- Y2VIr4Si3 (P-4m2): r²SCAN volume per atom 16.8 A^3/atom
- CaCl5Cs2Tl (P4/mmm): r²SCAN+rVV10 volume per atom 35.4 A^3/atom
- In2NbPd3 (P4/mmm): r²SCAN volume per atom 17.0 A^3/atom
- CuS3ScTl (P21/m): r²SCAN volume per atom 22.6 A^3/atom
- NaAgC5O5·2H2O (Pbcm): r²SCAN+rVV10 volume per atom 10.4 A^3/atom [experiment: volume 11.14 Å³/atom (293 K, diffraction)]
- MgNi2O4 (Cm): r²SCAN+U volume per atom 9.9 A^3/atom
- As2CoMgO7 (P21/c): r²SCAN+U volume per atom 12.1 A^3/atom
- C13H13F2IN2 (P-1): r²SCAN+rVV10 volume per atom 10.1 A^3/atom
- V2NiPt5 (Pbam): r²SCAN volume per atom 14.3 A^3/atom
- CuHfNiRh (Pmmm): r²SCAN volume per atom 13.8 A^3/atom
- CeCl6Na2Rb (R3): r²SCAN+U volume per atom 29.9 A^3/atom
- In4MgZr5 (P4/mmm): r²SCAN volume per atom 22.1 A^3/atom